ZnSe (zinc selenide) (No. 225) | PW91 | average Fermi velocity 4.827 10⁵ m/s | energy relative to zinc blende 310.1 meV/atom
NbW (No. 221) | r2SCAN (remark: doubtful) | average Fermi velocity 7.859 10⁵ m/s
CsCl-type CdCa | PBE (remark: doubtful) | average Fermi velocity 6.481 10⁵ m/s
MgLi (No. 187) | PBEsol (remark: doubtful) | average Fermi velocity 8.119 10⁵ m/s
cubic rhenium trioxide, +2.4% biaxial strain in (001), no Poisson relaxation | PBEsol | average Fermi velocity 8.339 10⁵ m/s | direction-averaged ω<sub>p</sub> 5.571 eV | basal-plane Drude plasma energy ħω_p 5.523 eV | ħω_p,c 5.668 eV | ρ<sub>0λ</sub> averaged over transport directions 13.46 10⁻¹⁶ Ω m² | ρ<sub>0λ</sub> within the basal plane 13.47 10⁻¹⁶ Ω m²; vs measured: ReO3 (Pm-3m): plasma energy = 5.5 eV (by Drude analysis of optical data, on a bulk sample); unstrained ReO3 (Pm-3m): plasma energy = 5.5 eV
Al<sub>2</sub>CuIr (No. 187), fixed AgCuAl<sub>2</sub> cell | PBEsol (remark: doubtful) | average Fermi velocity 4.974 10⁵ m/s
V<sub>2</sub>C (divanadium carbide) (No. 164) | PBE (remark: doubtful) | average Fermi velocity 1.959 10⁵ m/s
CrB-type calcium monosilicide | PBEsol (remark: doubtful) | average Fermi velocity 3.463 10⁵ m/s